Within rev-vdW-DF2, Y2IrSi in Amm2, #38 is found to have a volume of 21.7 Å³ per atom.
RbOsF6 in R-3m (on the lattice of CsOsF6) was studied in HSE12 (remark: without LO-TO splitting), where its highest zone-center phonon frequency equals 698 cm⁻¹.
Within DFT-PBEsol, CaGa2SiN4 in I-42m, #121 is found to have a mean electron effective mass of 0.23 electron masses.
Within DFT-r2SCAN, Cu2Au in Immm, #71 is found to have a volume of 13.6 Å³ per atom.
Within r²SCAN+D3(BJ), SrHOCl in P63mc, #186 is found to have a volume of 18.3 Å³ per atom.
SnPb5SiC in I-4, #82 was studied in DFT-PBEsol, where its volume equals 30.7 Å³ per atom.
Within vdW-DF2, SnGe3Pb6 in I-4m2 is found to have a volume of 41.1 Å³ per atom.
Within DFT-PBEsol, Bi3Sb3WO12 in R3 is found to have a bulk modulus of 55 GPa.
Sr2LaRuO6 in R-3, #148 was studied in PBE0 (remark: not the ground state), where its elastic constant C44 equals 42.11 GPa, its highest zone-centre vibration of the computed cell equals 748.3 cm⁻¹, its largest spin moment on one atom equals 1.908 μB, its Poisson's ratio (Hill average) equals 0.342, its longitudinal speed of sound in a polycrystal equals 5.767 km/s and its transverse speed of sound in a polycrystal equals 2.828 km/s.
Measurements on unstrained SiO2 (P3221) find a volume of 12.56 Å³/atom (diffraction). Within DFT (LDA), SiO2 in C2, #5 (uniaxial strain ε = -1.5% along [100]) is found to have a volume of 16.3 Å³ per atom.
Within DFT-r2SCAN, RuNi in P3m1, #156 is found to have a resistivity times mean free path, ρλ (along c) of 8.618 10⁻¹⁶ Ω m².
CaCo2Ge2 in I4/mmm, #139 was studied in DFT-HSE06, where its calculated band gap equals 0.00 eV.
Within DFT-HSE06, Pb3SnS4 in Amm2, #38 is found to have a calculated smallest direct gap of 1.450 eV.
Cs2NaLi3F6 in C2, #5 was studied in DFT (LDA), where its mean electron effective mass equals 0.52 electron masses.
V2In3 in C2/m, #12 was studied in DFT-r2SCAN, where its volume equals 19.1 Å³ per atom.
Within PET-MAD-S 1.6 (machine-learned potential), NaLi2VO4 in I-42m (remark: without LO-TO splitting) is found to have a highest zone-center phonon frequency of 827 cm⁻¹.
SnGeSi in C2/m (-1.6% biaxial strain in the (100) plane) was studied in BEEF-vdW, where its calculated band gap equals 0.00 eV.
Within DFT-PBEsol, Mg3HgSe4 in R-3m, #166 is found to have a formation energy of -0.92 eV per atom.
Within DFT-r2SCAN, YScRuAg in P4mm, #99 is found to have a formation energy of -0.47 eV per atom.
TiSnS3Se in Pm, #6 (at 4 GPa) was studied in rVV10, where its lowest optical phonon at the zone centre (negative if imaginary) equals 16.73 cm⁻¹.
Ge4S7Te in Pm was studied in r²SCAN+D3(BJ), where its density equals 4.227 g/cm³, its mean distance to the nearest neighbour equals 2.424 Å, its lattice constant a equals 6.029 Å, its lattice constant b equals 3.423 Å, its lattice constant c equals 12.23 Å and its β of the conventional cell equals 90.32 °.
Within BEEF-vdW, 1T-NbSe2 in P-3m1, #164 is found to have a density of states within about 0.2 eV of the Fermi level of 0.641 states/eV per atom and a mean Fermi velocity of 4.264 10⁵ m/s.
Within PET-MAD-S 1.6+D3(BJ) (machine-learned potential), Al2S3 in I41md is found to have a volume of 23.5 Å³ per atom.
ZrPbO4 in I41md, #109 was studied in MS1, where its hole mass (harmonic mean over directions) equals 1.968 m_e.
KLu2NbO6 in R3, #146 was studied in DFT-PBEsol, where its shear modulus (Hill average) equals 53.51 GPa, its Young's modulus (Hill average) equals 140.3 GPa, its elastic constant C11 equals 223.2 GPa, its elastic constant C12 equals 111.6 GPa and its elastic constant C13 equals 72.25 GPa.
Cs3PS3 in R3m, #160 (uniaxial strain ε = -1.5% along [1-100]) was studied in BLYP (remark: doubtful: it relaxed to a cell whose proportions differ from the given one's by over 8%), where its energy relative to the unstrained cell equals 0.094 meV/atom and its uniaxial stress, positive in tension equals -0.089 GPa.
Within DFT-PBEsol, Ti3Mn2Fe in P4/mmm, #123 is found to have a lattice constant a of 2.933 Å, a lattice constant c of 8.817 Å, a density of 6.773 g/cm³, a mean distance to the nearest neighbour of 2.541 Å, a shortest distance from Fe to its first shell of neighbours of 2.539 Å and a longest distance from Fe to its first shell of neighbours of 2.539 Å.
CdHg3Se3Te in Cm, #8 was studied in DFT-PBEsol, where its shear modulus (Hill average) equals 13.58 GPa, its Young's modulus (Hill average) equals 37.19 GPa, its highest zone-centre vibration of the computed cell equals 177.2 cm⁻¹, its Poisson's ratio (Hill average) equals 0.369, its longitudinal speed of sound in a polycrystal equals 2.963 km/s and its transverse speed of sound in a polycrystal equals 1.351 km/s.
NiZnGa in P42/mmc, #131 was studied in DFT-PBEsol, where its resistivity at 300 K equals 7.3 μΩ cm.
Within PBEsol+D3, CsHgF in P4/nmm, #129 (remark: without LO-TO splitting) is found to have a highest zone-center phonon frequency of 192 cm⁻¹.
When unstrained WN (P-6m2) is measured, the volume is 10.23 Å³/atom (diffraction). NbO-type WN ((001)-plane biaxial strain: +2%) was studied in MACE-MPA-0 (machine-learned potential), where its volume equals 12.1 Å³ per atom.
Fr2KBiH2F4 in I4/mmm, #139 was studied in DD-r²SCANH+SOC, where its calculated smallest direct gap equals 4.351 eV.